Compound & Space group & System & measured & Functional & Remark & Result \\
\hline
Lu1 Nb1 O6 Sr2 & P4/mmm & - & - & SevenNet-l3i5 (machine-learned potential) & - & compression modulus 143 GPa \\
titanium orthosilicate (TiSiO$_{4}$) & I-4 & - & - & DFT-PBEsol & doubtful & harmonic mean of the directional hole effective masses 1.624 m0 \\
Ca1 O6 Sc2 Sn1 & R-3 & - & - & DFT-PBE & - & harmonic mean of the directional hole effective masses 2.646 m0; Voigt–Reuss–Hill shear modulus 67.22 GPa; Hill-averaged Young's modulus 170.7 GPa; C$_{11}$ 244.9 GPa; C$_{12}$ 92.39 GPa \\
O4 Si1 Sn1 & F-43m & - & - & GW (G0W0 from LDA) & - & calculated VBM–CBM gap 6.26 eV \\
Nb1 Pt1 Si1 & F-43m & - & - & DFT (LDA) & - & DOS near E$_{F}$ (about ±0.2 eV) 1.296 states/eV per atom; average Fermi velocity 2.341 10⁵ m/s \\
Fe1 Ir3 & Pm-3m & - & - & SevenNet-l3i5 (machine-learned potential) & - & polycrystalline longitudinal elastic wave velocity v$_{l}$ 4.987 km/s; transverse sound velocity v$_{t}$ of the polycrystalline aggregate 2.713 km/s; θ$_{D}$ from elastic constants 375.6 K \\
wolframite-type MgWO4 & P2/c & -1% biaxial strain in the (010) plane & unstrained MgWO4 (P2/c): volume 10.98 Å³/atom (diffraction) & MACE-MPA-0+D3(BJ) (machine-learned potential) & - & cell volume per atom 11.1 Å³ per atom \\
ScGaAl2N4 & P3m1 & - & - & PW91 & doubtful: it includes the strain energy of another functional's geometry & E$_{f}$ -1.17 eV per atom \\
marcasite-type OsP2 & Pnnm & -0.8% uniaxial strain along [010] & - & DFT-r2SCAN & doubtful & direction-averaged optical dielectric constant 16.20; long-wavelength refractive index n$_{∞}$ averaged over polarisation directions 4.025 \\
CaMg2AsBi & P3m1 & - & - & PET-OMat-S+D3(BJ) (machine-learned potential) & - & Voigt–Reuss–Hill shear modulus 28.51 GPa; Hill-averaged Young's modulus 70.71 GPa; C$_{11}$ 84.34 GPa; C$_{12}$ 31.21 GPa; C$_{13}$ 27.49 GPa; C$_{33}$ 69.70 GPa \\
dititanium carbide (Ti$_{2}$C) & Fd-3m & -2% biaxial strain in the (001) plane & - & GFN1-xTB (tight binding) & - & cell volume per atom 12.4 Å³ per atom \\
Cr1 N2 Nb1 & P3m1 & - & - & PET-OMat-S (machine-learned potential) & - & lowest ω$_{opt}$(Γ) (< 0 if imaginary) 127.0 cm⁻¹ \\
Mg1 S5 Zn4 & I-4m2 & - & - & PET-MAD-S 1.6 (machine-learned potential) & without LO-TO splitting & highest Γ-point phonon frequency 404 cm⁻¹ \\
Cr3 Ga1 P1 & Pm-3m & - & - & PW91 & - & DOS near E$_{F}$ (about ±0.2 eV) 0.828 states/eV per atom; DOS spin polarization near E$_{F}$ -27.31 %; maximum local spin moment 1.796 μB \\
Ba2 O6 Ti1 Zr1 & Fm-3m & - & - & DFT (LDA) & - & cell volume per atom 13.3 Å³ per atom \\
Co2 Fe1 Mn1 Ni4 & Pmm2 & +1.2% uniaxial strain along [001] & - & MACE-MPA-0 (machine-learned potential) & - & cell volume per atom 11.4 Å³ per atom \\